Calculated properties

We ran PET-OMat-S (machine-learned potential) on sodium hexafluoroantimonate(V) (Fm-3m, no. 225) (ε_[111] = -1.5%, uniaxial) and found that its average volume per atom is 19 Å^3/atom. When unstrained NaSbF6 (Fm-3m) is measured, the volume is 17.13 Å³/atom (diffraction).

When β-Sn (I41/amd) is calculated with PBEsol, the average volume per atom is 27 Å^3/atom. When it is measured, the volume is 27.05 Å³/atom (diffraction).